Calculated properties

| Formula | Symmetry | System | observed | Theory | Result |
|---|---|---|---|---|---|
| zinc blende gallium mononitride | - | +3% biaxial strain in the (110) plane | unstrained GaN (zincblende, F-43m): band gap = 3.24 eV (300 K, direct) | rev-vdW-DF2 | calculated smallest direct gap 0.928 eV |
| cubic perovskite SrCoO3 | Pm-3m | spins alternating (001) planes | SrCoO3 (Pm-3m): volume = 11.23 Å³/atom (diffraction) | DFT-PBE | volume 11.4 Å³/atom |
| Ti₂NbN₃ | Pmmn | - | - | DFT-r2SCAN | density 6.421 g/cm³; mean distance to the nearest neighbour 2.123 Å; lattice constant a 3.025 Å; lattice constant b 4.301 Å; lattice constant c 9.169 Å |
| Cu2AuIn2 | P3m1 | - | - | PET-OMAD-S (machine-learned potential) | volume 17.5 Å³/atom |